DFT results

r2SCAN run on KAuC2 (space group P42/mmc), +1.2% biaxial strain in the (001) plane finished: unit-cell edge length a = 5.213 Å, lattice constant c = 7.378 Å, density = 4.309 g cm⁻³, avg. NN distance r_NN = 1.931 Å, shortest C–X distance (X in the first shell) = 1.243 Å, distance from carbon to the furthest atom in its first coordination sphere = 1.243 Å
HSE06 run on LiSr2AgO4 (space group P4/mmm) finished: unit-cell edge length a = 5.700 Å, lattice constant c = 3.400 Å, density = 5.321 g cm⁻³, avg. NN distance r_NN = 2.158 Å, shortest Li–X distance (X in the first shell) = 2.040 Å, distance from lithium to the furthest atom in its first coordination sphere = 2.040 Å
PBEsol run on SiSn (space group P63mc), under 4 GPa finished: unit-cell edge length a = 4.144 Å, lattice constant c = 6.836 Å, density = 4.795 g cm⁻³, avg. NN distance r_NN = 2.543 Å, shortest Si–X distance (X in the first shell) = 2.543 Å, distance from silicon to the furthest atom in its first coordination sphere = 2.555 Å
r2SCAN run on InGa2AlAs4 (space group R3m) finished: unit-cell edge length a = 4.086 Å, lattice constant c = 40.16 Å, density = 4.985 g cm⁻³, avg. NN distance r_NN = 2.473 Å
r2SCAN run on PdNi2Ga (space group P4/mmm) finished: unit-cell edge length a = 3.649 Å, lattice constant c = 3.711 Å, density = 9.864 g cm⁻³, avg. NN distance r_NN = 2.580 Å, shortest Ga–X distance (X in the first shell) = 2.580 Å, distance from gallium to the furthest atom in its first coordination sphere = 2.602 Å
r2SCAN run on Au2ZnGeTe4 (space group I-4) finished: unit-cell edge length a = 6.247 Å, lattice constant c = 12.26 Å, density = 7.235 g cm⁻³, avg. NN distance r_NN = 2.670 Å
PBEsol run on Zr2AuZn (space group Pmmm) finished: unit-cell edge length a = 3.084 Å, length of lattice vector b = 4.020 Å, lattice constant c = 5.927 Å, density = 10.05 g cm⁻³, avg. NN distance r_NN = 2.926 Å
HSE06 run on Cd3Zn3S2Se4 (space group P3m1), under uniaxial strain of -0.8% in the [1-100] direction finished: unit-cell edge length a = 4.092 Å, lattice constant c = 20.41 Å, density = 5.096 g cm⁻³, avg. NN distance r_NN = 2.478 Å, shortest Cd–X distance (X in the first shell) = 2.532 Å, distance from cadmium to the furthest atom in its first coordination sphere = 2.655 Å
HSE06 run on K2BaSnI6 (space group R3), +0.8% uniaxial strain along [11-20] finished: unit-cell edge length a = 8.719 Å, lattice constant c = 22.52 Å, density = 3.660 g cm⁻³, avg. NN distance r_NN = 3.292 Å, shortest Ba–X distance (X in the first shell) = 3.428 Å, distance from barium to the furthest atom in its first coordination sphere = 3.473 Å
r2SCAN run on KZrAsO5 (space group C2/c) finished: unit-cell edge length a = 7.174 Å, length of lattice vector b = 9.436 Å, lattice constant c = 7.626 Å, density = 4.059 g cm⁻³, avg. NN distance r_NN = 1.873 Å, cell angle beta (conventional cell) = 115.3 deg
r²SCAN+D3(BJ) run on HfPt2S3Se3 (space group Cm) finished: unit-cell edge length a = 18.23 Å, length of lattice vector b = 3.642 Å, lattice constant c = 5.823 Å, density = 7.751 g cm⁻³, avg. NN distance r_NN = 2.459 Å, cell angle beta (conventional cell) = 91.96 deg
r2SCAN run on CsH2As (space group Amm2) finished: unit-cell edge length a = 5.076 Å, length of lattice vector b = 6.266 Å, lattice constant c = 6.036 Å, density = 3.630 g cm⁻³, avg. NN distance r_NN = 2.001 Å, average distance from As to its 2 nearest neighbors = 1.531 Å
r2SCAN run on ScInAl2N4 (space group C2/m), under 6 GPa finished: unit-cell edge length a = 10.14 Å, length of lattice vector b = 3.037 Å, lattice constant c = 5.216 Å, density = 5.662 g cm⁻³, avg. NN distance r_NN = 2.093 Å, shortest N–X distance (X in the first shell) = 2.045 Å
r2SCAN run on RbTlS (space group R3m) finished: unit-cell edge length a = 4.346 Å, lattice constant c = 18.92 Å, density = 5.181 g cm⁻³, avg. NN distance r_NN = 2.989 Å
HSE06 run on GaBP2 (space group P3m1), ε_biax = -1.5% in the (0001) plane finished: unit-cell edge length a = 3.452 Å, lattice constant c = 11.90 Å, density = 3.853 g cm⁻³, avg. NN distance r_NN = 2.091 Å, shortest P–X distance (X in the first shell) = 1.972 Å, distance from phosphorus to the furthest atom in its first coordination sphere = 2.347 Å
HSE06 run on Mg3Zn3S2Se4 (space group Cm), under uniaxial strain of +2% in the [010] direction finished: unit-cell edge length a = 14.89 Å, length of lattice vector b = 4.141 Å, lattice constant c = 9.569 Å, density = 3.786 g cm⁻³, avg. NN distance r_NN = 2.435 Å, shortest Se–X distance (X in the first shell) = 2.454 Å
r2SCAN run on Zr3Sn (space group Pm-3m) finished: unit-cell edge length a = 4.468 Å, density = 7.304 g cm⁻³, avg. NN distance r_NN = 3.159 Å
r2SCAN run on HfTiSi (space group P-62m) finished: unit-cell edge length a = 6.978 Å, lattice constant c = 3.652 Å, density = 8.231 g cm⁻³, avg. NN distance r_NN = 2.646 Å, shortest interatomic distance involving Ti = 2.521 Å
r2SCAN run on Ba2PtAu (space group Amm2), under 3 GPa finished: unit-cell edge length a = 4.678 Å, lattice constant c = 11.66 Å, density = 9.366 g cm⁻³, avg. NN distance r_NN = 3.114 Å, shortest Pt–X distance (X in the first shell) = 2.962 Å, relative change in volume ΔV/V_0 = -6.288 %
HSE06+D3 run on Cl (space group Cmce), under 8 GPa finished: unit-cell edge length a = 5.571 Å, length of lattice vector b = 3.764 Å, lattice constant c = 7.693 Å, density = 2.919 g cm⁻³, avg. NN distance r_NN = 1.966 Å, shortest Cl–X distance (X in the first shell) = 1.966 Å [lab value: Cl (Cmce): a = 6.293, b = 4.536, c = 8.162 Å (160 K, diffraction, on the paper's own axes); Cl2 (solid, Cmce) at ambient pressure: density 2030 kg/m³ (solid at low temperature)]
r2SCAN run on Al2O3 (space group R-3) finished: unit-cell edge length a = 4.800 Å, lattice constant c = 13.39 Å, density = 3.801 g cm⁻³, avg. NN distance r_NN = 1.846 Å [lab value: Al2O3 (α (corundum), R-3c): density 3.97 g/cm³ (298 K)]
r2SCAN run on ZnGa2GeN4 (space group I-42m), +3% biaxial strain in the (001) plane finished: unit-cell edge length a = 4.667 Å, lattice constant c = 8.574 Å, density = 5.930 g cm⁻³, avg. NN distance r_NN = 1.923 Å, shortest N–X distance (X in the first shell) = 1.877 Å, distance from nitrogen to the furthest atom in its first coordination sphere = 2.064 Å
r2SCAN run on SrPd2SiP (space group I4mm) finished: unit-cell edge length a = 4.260 Å, lattice constant c = 9.905 Å, density = 6.644 g cm⁻³, avg. NN distance r_NN = 2.554 Å
r2SCAN run on CsClF6 (space group R-3), ε_biax = +1.6% in the (0001) plane finished: unit-cell edge length a = 7.903 Å, lattice constant c = 7.846 Å, density = 3.314 g cm⁻³, avg. NN distance r_NN = 1.971 Å, shortest Cl–X distance (X in the first shell) = 1.797 Å, distance from chlorine to the furthest atom in its first coordination sphere = 1.797 Å
r²SCAN+rVV10 run on ZrSnSSe3 (space group P3m1), under 1.5 GPa finished: unit-cell edge length a = 3.751 Å, lattice constant c = 11.91 Å, density = 5.477 g cm⁻³, avg. NN distance r_NN = 2.647 Å
r2SCAN run on BaMgGa3 (space group I-4m2) finished: unit-cell edge length a = 4.544 Å, lattice constant c = 11.46 Å, density = 5.202 g cm⁻³, avg. NN distance r_NN = 2.845 Å
r2SCAN run on Ga2Al4P3As3 (space group Pmm2) finished: unit-cell edge length a = 3.944 Å, length of lattice vector b = 3.944 Å, lattice constant c = 16.68 Å, density = 3.615 g cm⁻³, avg. NN distance r_NN = 2.404 Å
r2SCAN run on In2NP (space group P3m1) finished: unit-cell edge length a = 3.852 Å, lattice constant c = 12.64 Å, density = 5.613 g cm⁻³, avg. NN distance r_NN = 2.293 Å
PBEsol run on ScGaAlN3 (space group Imm2) finished: unit-cell edge length a = 2.999 Å, length of lattice vector b = 4.336 Å, lattice constant c = 8.945 Å, density = 5.244 g cm⁻³, avg. NN distance r_NN = 2.068 Å, shortest N–X distance (X in the first shell) = 2.033 Å
HSE06 run on MgCd3Te4 (space group P3m1), under uniaxial strain of +2% in the [1-100] direction finished: unit-cell edge length a = 4.683 Å, lattice constant c = 15.05 Å, density = 5.141 g cm⁻³, avg. NN distance r_NN = 2.830 Å, shortest Cd–X distance (X in the first shell) = 2.841 Å, distance from cadmium to the furthest atom in its first coordination sphere = 2.855 Å
r2SCAN run on ScSi2 (space group P21/m) finished: unit-cell edge length a = 3.732 Å, length of lattice vector b = 3.665 Å, lattice constant c = 7.623 Å, density = 3.322 g cm⁻³, avg. NN distance r_NN = 2.568 Å, average distance from Si to its 8 nearest neighbors = 2.711 Å
r2SCAN run on HfZrGe2O8 (space group Cm), under 15 GPa finished: unit-cell edge length a = 10.44 Å, length of lattice vector b = 3.752 Å, lattice constant c = 7.493 Å, density = 6.584 g cm⁻³, avg. NN distance r_NN = 1.868 Å, shortest O–X distance (X in the first shell) = 1.817 Å